| Compound | Symmetry | Case | Theory | Computed minimum vertical band gap [eV] | expt. |
|---|---|---|---|---|---|
| wurtzite cadmium sulphide | P63mc | +2.25% shear strain between [11-20] and [0001] | PBE+D3(BJ) | 1.090 | unstrained CdS (P63mc): band gap = 2.42 eV |
| niobium(V) oxide | P21/m | +2.4% uniaxial strain along [100] | HSE06@PBE | 4.731 | unstrained Nb2O5 (orthorhombic, Pbam): band gap = 3.5 eV |
| ordered Ge0.5Si0.5O2 | I41md | - | PBE0@PBE | 5.761 | - |
| C3Si | P-4m2 | +1% biaxial strain in the (001) plane | GW (G0W0@PBE) | 2.688 | - |